CsF6Pd [R-3, no. 148] by r2SCAN+rVV10 → energy of formation -1.8 eV/atom
CrCuLaO5Sr [C2/m, no. 12] by DFT (r2SCAN) → largest atomic moment 2.26 μB, magnetisation 0.00 T, lead of parallel spins over the best other order -83 meV per magnetic atom
BaB2O4 [R3c] by DFT (r2SCAN) → calculated least direct gap 5.53 eV
Cs3F9Ho2 [R3m, no. 160] by DFT (r2SCAN) → density 5.09 g/cm³, energy above competing phases 71 meV/atom
CrMg2MnO6 [R3, no. 146] by r2SCAN+U → calculated band gap 0.5 eV
CsAu2As [Imma] by DFT (r2SCAN) → density 6.56 g/cm³, cohesive energy 3.02 eV/atom
Mg3Zr2N4 [R-3m] by DFT (r2SCAN) → volume 14 Å³/atom
Bi2CdSr [I4/mmm, no. 139] by DFT (r2SCAN) → energy of formation -0.6 eV/atom
quadruple perovskite CaCu3Mn4O12 [Im-3, no. 204], transition: Curie by PBE+U linear response, Monte Carlo → Curie temperature by linear response 152 K; vs lab value: Curie temperature 355 K (by magnetisation, on a polycrystal)
Ra2SrMoO6 [I4/m], compare: mixture by RPBE → band gap in RPBE 2.16 eV
YMnGa [Amm2] by DFT (r2SCAN) → energy of formation -0.5 eV/atom
H26Si14C5O25 [P1, no. 1] by r2SCAN+rVV10 → volume 16 Å³/atom
LiYS2 [Pnma] by hybrid DFT (HSE06) → calculated band gap 3.2 eV
Co2F12Li5 [P312, no. 149] by r2SCAN+U (remark: the magnetic order is undecided) → largest atomic moment 3.16 μB, magnetisation 0.00 T, lead of parallel spins over the best other order -1 meV per magnetic atom
NiP2Ti2 [Pmn2_1, no. 31] by DFT (r2SCAN) → density 5.11 g/cm³, cohesive energy 5.33 eV/atom, states at Fermi level 0.393 per eV per atom
F5KMnNiO [Imm2, no. 44] by r2SCAN+U → net moment 0.6 μB/atom